Calculated properties

compound & symmetry & system & method & remark & calculated smallest direct band-gap energy Eg,dir [eV] & measured \\
\hline
AlV4S8 & F-43m & - & r2SCAN0 & - & 2.79 & - \\
Cs2CO3 & P21/c & - & revPBE+D3 & - & 3.53 & - \\
CsBi3Se5 & Pnma & after r2SCAN+rVV10 structural relaxation & G₀W₀@HSE06 & - & 1.89 & - \\
orthorhombic palladium disulfide & Pbca & structure from r2SCAN relaxation & CAM-B3LYP & - & 4.81 & - \\
Y-124 (Y-124) & - & - & HSE06 & - & 1.40 & - \\
Ba3MgTa2O9 & P-3m1 & on the r2SCAN structure & G₀W₀@r2SCAN & - & 5.69 & - \\
Ba2SmInTe5 & Cmc21 & - & HSE06 & 4f levels left out & 1.42 & - \\
scandium trichloride & R-3 & - & PBE0 & - & 6.27 & - \\
rocksalt calcium monoselenide & - & after r2SCAN+rVV10 structural relaxation & TASK & - & 4.36 & smallest direct gap 4.9 eV \\
tetragonal barium metatitanate & - & structure from r2SCAN relaxation & mBJ & - & 3.04 & smallest direct gap 3.05 eV (298 K, optical absorption) \\
SrCd2Sb2 & P-3m1 & - & HSE06 & - & 0.65 & - \\
tetragonal calcium wolframate & - & - & vdW-DF-cx & - & 4.06 & - \\
dilead trioxide & P2_1/c & - & HSE06, corrected for spin-orbit coupling & - & 2.25 & - \\
iron(II) pyroborate & P-1 & - & HSE06 & - & 3.64 & band gap 3.6 eV (absorption edge from diffuse reflectance) \\
γ-trisilicon tetranitride & - & structure from r2SCAN relaxation & G₀W₀@r2SCAN & - & 5.51 & band gap 4.8 eV (cubic spinel, powder, soft X-ray absorption and emission spectroscopy) \\
strontium tetraborate & Pmn2_1 & - & B3LYP & - & 9.75 & - \\
CaF2 & Fm-3m & - & r2SCAN+D4 & - & 8.33 & smallest direct gap 12.1 eV (far-UV reflectance) \\
CuNb3O8 & P2_1/c & structure from r2SCAN relaxation & an optimally tuned hybrid with spin-orbit coupling & - & 2.05 & smallest direct gap 1.45 eV (powder, optical absorption edge) \\
Cu2CdSiS4 & Pmn21 & on the r2SCAN structure & HSE06 with spin-orbit coupling & - & 2.33 & band gap 2.45 eV (orthorhombic) \\
mixed-valence perovskite CsAuCl3 & - & after r2SCAN+rVV10 structural relaxation & G₀W₀@r2SCAN & - & 1.18 & - \\
Ba4B11O20F & Cmc2_1 & structure from r2SCAN relaxation & G₀W₀@PBE & - & 7.78 & - \\
spinel zinc iron oxide & Fd-3m & - & PBE+D3 & - & 0.32 & smallest direct gap 2.3 eV (spinel, optical) \\
ilmenite NaBiO3 & R-3 & on the r2SCAN structure & G₀W₀@HSE06 & - & 3.61 & - \\
pyrite-type ruthenium(IV) sulfide & Pa-3 & - & revPBE+D3 & - & 0.84 & smallest direct gap 1.85 eV \\
trigonal tellurium & P3_121 & - & HSE06+D3 & - & 0.45 & band gap 0.33 eV (298 K) \\
caesium tetrachloromercurate & Pnma & - & vdW-DF-cx & - & 2.92 & - \\
In4(P2S6)3 & P2_1/c & - & r2SCAN0 & - & 3.57 & - \\
CsSbSe2 & P2_1/c & - & HSE06 & - & 2.14 & - \\
rocksalt ytterbium(II) selenide & Fm-3m & - & HSE06 & - & 1.51 & - \\
antifluorite dipotassium monosulfide & - & - & HSEsol & - & 3.52 & - \\
Cd4As2I3 & Pa-3 & - & r2SCAN+D4 & - & 1.84 & - \\
vacancy-ordered double perovskite cesium hexaiodotellurate(IV) & - & after r2SCAN+rVV10 structural relaxation & G₀W₀@PBE & - & 2.56 & - \\